Simulation summary

Task: estimate the PBE+SOC result for tetragonal Ru2PrSi2 in I4/mmm, no. 139.
Answer: magnetic moment per atom 0.42 μB per atom
When it is measured, the net moment is 0.54 μB/atom (by magnetisation measurements, on a single crystal).

Q: What does DFT (PBEsol) give for a 2D form of NiSnBr4 (in the unit cell of CoNiBr4) (remark: doubtful)?
A: The magnetic moment per atom is 0.31 μB per atom.

Q: What does SCAN give for L12 FePt3 (remark: not the ground state)?
A: The magnetic moment per atom is 1.17 μB per atom.
Measurements on FePt3 (disordered, Fm-3m) find a saturation moment per atom of 1 μB (disordered by plastic deformation, 24.9 at.% Fe).

Task: estimate the DFT (PBEsol) result for IrMn in P4/mmm (+2.4% biaxial strain in the (001) plane, other dimensions held).
Answer: magnetic moment per atom 0.00 μB per atom

Q: What does DFT (PBEsol) give for cubic Co2MnGe in Fm-3m, no. 225 (remark: doubtful)?
A: The magnetic moment per atom is 1.25 μB per atom.
As measured, it has a saturation moment per atom of 1.28 μB (L21, spontaneous magnetisation at 4.2 or 5 K).

Task: estimate the DFT (PBE) result for cubic perovskite BaRuO3 in Pm-3m (+1.5% shear strain between [110] and [001]).
Answer: magnetic moment per atom 0.42 μB per atom
Measurements on unstrained BaRuO3 (3C cubic perovskite, Pm-3m) find a saturation moment per atom of 0.16 μB.

Task: estimate the DFT (PBE) result for rhombohedral MnCdO2 in R-3m, no. 166 (at 10 gigapascals).
Answer: magnetic moment per atom 1.24 μB per atom

Q: What does PBE+rVV10L give for a 2D form of Ni2CuI6 (remark: doubtful)?
A: The magnetic moment per atom is 0.38 μB per atom.

Task: estimate the PBEsol+U result for a 2D form of NiO8Cl2 (+1% equibiaxial in-plane strain).
Answer: magnetic moment per atom 0.18 μB per atom

Q: What does DFT (PBEsol) give for CrFeCoNi in Pmm2?
A: The magnetic moment per atom is 0.59 μB per atom.
In experiments on Fe0.25Co0.25Ni0.25Cr0.25 (alloy, Fm-3m), the saturation moment per atom is 0.24 μB (5 K, SQUID magnetometry).

Task: estimate the WC result for Fe4Co3Ni in P4/mmm (+1% uniaxial strain along [110]).
Answer: magnetic moment per atom 2.12 μB per atom

Q: What does DFT (PBE) give for cubic TmN in Fm-3m, no. 225 (+2.4% shear deformation between [001] and [110])?
A: The magnetic moment per atom is 0.95 μB per atom.

Task: estimate the DFT (r2SCAN) result for Mn2AlP2 in Cmmm.
Answer: magnetic moment per atom 1.11 μB per atom

Task: estimate the DFT (r2SCAN) result for hexagonal Ce2BeAs2Te in P-6m2, no. 187 (at 6 gigapascals).
Answer: magnetic moment per atom 0.33 μB per atom

Q: What does DFT (PBE) give for Cr2CoGa in Fm-3m (at 4.5 GPa)?
A: The magnetic moment per atom is 1.45 μB per atom.

Q: What does HSEsol give for orthorhombic H4CoO2Cl2 in Immm, no. 71?
A: The magnetic moment per atom is 0.33 μB per atom.
Experimentally, H4CoO2Cl2 (C2/m) has a saturation moment per atom of 0.3333 μB (in a saturating field, 4 K, magnetization).